Calculations on GeSn2Si (Cm) with GGA-PBEsol yield a near-Fermi-level density of states (DOS, window half-width ≈ 0.4 eV) of 0.124 states/eV per atom, a highest Γ-point phonon frequency of the simulation cell of 353.5 1/cm and a ΔH_mix relative to GeSi3 (Cmme) and GeSn3 (Cmme) of 68.18 meV atom⁻¹.
With BEEF-vdW, we obtain for K2NiF4-type Ca2SiO4 (I4/mmm) (-1% biaxial strain in the (100) plane) a volume per atom of 11 Å^3/atom. In the lab, unstrained Ca2SiO4 (P21/c) shows a volume of 12.33 Å³/atom (diffraction).
Calculations on CoSi (Pnma) (+2.4% biaxial strain in the (001) plane) with GGA-PBEsol (remark: without LO-TO splitting) yield a highest phonon wavenumber at q = 0 (without LO–TO splitting) of 424 1/cm. Experiment gives unstrained CoSi (B20 cubic, P213) a highest zone-centre phonon of 423.4 cm⁻¹ (single crystal, 40 K, inelastic neutron scattering).
With HSE, we obtain for MgCdZn2O4 (I-4m2) (+3% biaxial strain in the (001) plane) a calculated electronic band gap of 1.9 eV.
With rSCAN, we obtain for Ag3Al2GaSe6 (C2) (remark: doubtful: it includes the strain energy of another functional's geometry) a heat of formation of -0.6 eV/atom.
With r²SCAN, we obtain for NaGaGeSeS3 (P1) a hole effective mass (harmonic mean over directions) of 0.845 m_0, a highest Γ-point phonon frequency of the simulation cell of 393.7 1/cm and a ΔH_mix relative to NaGaGeS4 (I-4) and NaGaGeSe4 (I-4) of 0.095 meV atom⁻¹.
With HSE12, we obtain for InB3As2Sb2 (C2) a hole effective mass (harmonic mean over directions) of 0.184 m_0.
With PET-MAD-S 1.6 (machine-learned potential), we obtain for Mg2HfZrRh4 (P4/mmm) a heat of formation of -0.9 eV/atom.
With PET-OMat-S (machine-learned potential), we obtain for Rh3Ni3Sc2B4 (Cmmm) a VRH shear modulus G of 109.4 GPa, an E_Hill of 279.8 GPa, a highest Γ-point phonon frequency of the simulation cell of 735.8 1/cm, a VRH Poisson's ratio of 0.279, a longitudinal wave speed cL in a polycrystal of 6.984 km s⁻¹ and a polycrystalline shear wave velocity of 3.867 km s⁻¹.
Calculations on CuAu3 (I4/mmm) with PET-MAD-S 1.6 (machine-learned potential) yield a lowest optical-branch frequency at the BZ center (negative for an imaginary mode) of 73.09 1/cm.
Calculations on GaBNAs (P-6m2) (under biaxial strain of -1% in the (0001) plane) with r2SCAN+D3(BJ) yield a volume per atom of 16 Å^3/atom.
With GGA-PBEsol, we obtain for SnCu4GeS6 (Cm) (under biaxial strain of +3% in the (100) plane) a unit-cell edge length a of 6.394 Å, a length of lattice vector b of 11.57 Å, a unit-cell parameter c of 6.688 Å, a theoretical density of 4.540 g/cc, a ⟨dNN⟩ of 2.298 Å and a d_max from S to its first coordination shell of 2.565 Å.
With GGA-PBEsol, we obtain for InScN2 (R-3m) a bulk modulus B of 196 GPa.
With HSE, we obtain for Al2GaScN4 (R3m) (under biaxial strain of +1.5% in the (0001) plane) a calculated electronic band gap of 3.8 eV.
With r²SCAN, we obtain for Al3PdZr2 (R-3m) (+3% strain along the [1-100] axis, no transverse cell relaxation) a near-Fermi-level density of states (DOS, window half-width ≈ 0.2 eV) of 0.876 states/eV per atom, an energy relative to the unstrained structure of 11.32 meV atom⁻¹ and a longitudinal stress in uniaxial tension (+) or compression (−) of 6.707 GPa.
Calculations on SnNi5 (Cmmm) with GGA-PBEsol (remark: without LO-TO splitting) yield a highest phonon wavenumber at q = 0 (without LO–TO splitting) of 271 1/cm.
Calculations on Bi2BaS2O4 (C2) with TASK (remark: doubtful) yield a hole effective mass (harmonic mean over directions) of 2.118 m_0.
Calculations on CuKTe (Cmcm) with SevenNet-l3i5 (machine-learned potential) (remark: doubtful: it relaxed to a cell whose proportions differ from the given one's by over 8%; without LO-TO splitting) yield a highest phonon wavenumber at q = 0 (without LO–TO splitting) of 274 1/cm.
Calculations on cubic Laves phase Cr2Hf with MS2 yield a volume per atom of 14 Å^3/atom.
With rev-vdW-DF2, we obtain for AgHg2I5 (P1) a calculated electronic band gap of 1.3 eV.
Calculations on AuAgMgGeS4 (I-4) with r²SCAN yield a hole effective mass (harmonic mean over directions) of 0.712 m_0 and a highest Γ-point phonon frequency of the simulation cell of 370.9 1/cm.
With r2SCAN+D3(BJ), we obtain for PtS2 (P63mc) (-0.8% biaxial strain in the (0001) plane) a volume per atom of 19 Å^3/atom. In the lab, unstrained PtS2 (P-3m1) shows a volume of 18.26 Å³/atom (diffraction).
With PET-OMat-S+D3(BJ) (machine-learned potential), we obtain for Pb2NaKBr6 (R3) a heat of formation of -1.5 eV/atom.
With GGA-PBEsol, we obtain for GaPtMgCaO6 (R3) a bulk modulus B of 171 GPa.
With GGA-PBEsol, we obtain for GaTi2N (R-3m) (at p = 20 GPa) (remark: without LO-TO splitting) a highest phonon wavenumber at q = 0 (without LO–TO splitting) of 685 1/cm.
With DFT-LDA, we obtain for CaSr (R-3m) a near-Fermi-level density of states (DOS, window half-width ≈ 0.2 eV) of 1.233 states/eV per atom and a mean magnitude of the group velocity on the Fermi surface of 2.291 10⁵ m/s.
Calculations on Zr2TiSiO8 (C222) with HSE yield a calculated electronic band gap of 4.2 eV.
Calculations on LaScSe2 (P4/mmm) with r2SCAN+rVV10 yield a volume per atom of 25 Å^3/atom.
Calculations on W6AlTa (P4/mmm) with mBEEF yield a volume per atom of 15 Å^3/atom.
With PBEsol+U, we obtain for BaNi2Sn2O7 (I4/mmm) (remark: not the ground state) a largest single-site spin moment (m_max) of 1.809 μB.
Calculations on ZrY3O (Pm-3m) with r²SCAN yield a VRH Poisson's ratio of 0.325.
With r²SCAN, we obtain for Ba2IrO4 (I4/mmm) (-1% uniaxial strain along [110]) an average lateral strain of 0.317 %.